Calculated properties

tetragonal CdIn$_2$SiN$_4$ [I$\bar{4}$2m, no. 121] by MACE-MPA-0 (machine-learned potential) (remark: without LO-TO splitting) => top zone-centre optical mode 720 cm-1
InN [F-43m], -1.6% biaxial strain in the (001) plane by PET-OMat-S+D3(BJ) (machine-learned potential) (remark: without LO-TO splitting) => top zone-centre optical mode 468 cm-1 [measured: InN (F-43m): highest zone-centre phonon = 457 cm⁻¹ (film, Raman scattering)]
orthorhombic Ag$_3$Al$_5$ [Cmm2, no. 35] by EAM (force field) (remark: without LO-TO splitting) => top zone-centre optical mode 282 cm-1
tetragonal Ag$_2$InBS$_4$ [I$\bar{4}$, no. 82] by PET-OMat-S (machine-learned potential) (remark: without LO-TO splitting) => top zone-centre optical mode 585 cm-1
Hf4N [Pm-3m], -2.25% uniaxial strain along [001], other dimensions held by DFT (r2SCAN) (remark: without LO-TO splitting) => top zone-centre optical mode 535 cm-1
anatase titanium dioxide [I4$_1$/amd, no. 141], +0.5% uniaxial strain parallel to [110] by DFT (r2SCAN) (remark: without LO-TO splitting) => top zone-centre optical mode 637 cm-1 [measured: unstrained TiO2 (anatase, I41/amd): highest zone-centre phonon = 639 cm⁻¹ (powder, Raman)]
orthorhombic TiNb$_2$ [Cmcm, no. 63] by PET-MAD-S 1.6 (machine-learned potential) (remark: without LO-TO splitting) => top zone-centre optical mode 214 cm-1
tetragonal MgY$_2$Cu [P4/mmm, no. 123] by hybrid DFT (HSE06) (remark: without LO-TO splitting) => top zone-centre optical mode 222 cm-1